Formula, Symmetry, System, Theory, Bulk modulus [GPa], experimental value
tetragonal TiCr2O6, "P42/mnm, no. 136", -, DFT-PBE, 222, -
monoclinic ordered Rb0.5Na0.5BeF3, "P21, no. 4", -, DFT (r2SCAN), 23, -
rhombohedral Hg3B2O6, "R-3c, no. 167", -, r²SCAN+rVV10, 52, -
orthorhombic CdNa2Cl4, "Pbam, no. 55", -, DFT (r2SCAN), 29, -
orthorhombic RuHfGe, "Pnma, no. 62", no spin, DFT (r2SCAN), 191, -
cubic Sr6SbAsN2, "Fm-3m, no. 225", no spin, r²SCAN+rVV10, 53, -
hexagonal CdPdGd, "P-62m, no. 189", -, DFT (r2SCAN), 87, -
rhombohedral NaSiH3, "R3m, no. 160", -, DFT (r2SCAN), 11, -
GdZnSi, P63/mmc, -, DFT (r2SCAN), 89, -
tetragonal VU2N4, "I4/mmm, no. 139", no spin, DFT (r2SCAN), 244, -
BiTe, P-3m1, -, DFT (r2SCAN), 24, -
orthorhombic Pd2MgEu2, "Immm, no. 71", -, DFT-PBE, 53, -
tetragonal GaNb5Zr2, "P4/mmm, no. 123", -, DFT-PBE, 138, -
SmMgIn, P-62m, -, DFT (r2SCAN), 56, -
cubic BeV3, "Pm-3n, no. 223", -, DFT (r2SCAN), 159, -
orthorhombic Cd2IrCa, "Cmcm, no. 63", -, DFT (r2SCAN), 71, -
NaCl-type LuS, -, -, DFT-PBE, 102, -
trigonal MgRb2Sb4O12, "P-31m, no. 162", -, r²SCAN+rVV10, 43, -
tetragonal Be4LaNaN4, "I4/mcm, no. 140", -, r²SCAN+rVV10, 97, -
monoclinic TeO2, "P21/c, no. 14", -, r²SCAN+rVV10, 39, "TeO2 (tetragonal, P41212): bulk modulus = 43.73 GPa (298 K, adiabatic, Hill average from single-crystal constants, ultrasonic pulse)"
hexagonal Tc3CsSb5, "P6/mmm, no. 191", -, DFT (r2SCAN), 28, -
orthorhombic ZnCuTb, "Pnma, no. 62", -, DFT-PBE, 74, -
tetragonal LuSbTe, "P4/nmm, no. 129", -, r²SCAN+rVV10, 70, -
rhombohedral TiBaO3, -, -, DFT (r2SCAN), 115, "bulk modulus = 124 GPa (rhombohedral perovskite, 175 K, high-pressure neutron powder diffraction)"
orthorhombic ScSrF5, "Immm, no. 71", -, r²SCAN+rVV10, 68, -
monoclinic Bi4PtRh, "Cm, no. 8", -, DFT (r2SCAN), 40, -
tetragonal Co2NaAs2, "I4/mmm, no. 139", -, DFT (r2SCAN), 54, -
stibnite (Sb2S3), "Pnma, no. 62", -, DFT (r2SCAN), 21, bulk modulus = 26.9 GPa
fluorite-type In2Pt, -, no spin, DFT (r2SCAN), 108, -
hexagonal NiCN2, "P63/mmc, no. 194", -, DFT-PBE, 120, -
orthorhombic Al4Pt2Ir2Sm3, "Immm, no. 71", -, DFT-PBE, 118, -
monoclinic Mg5Pb2Se7, "C2/m, no. 12", -, r²SCAN+rVV10, 62, -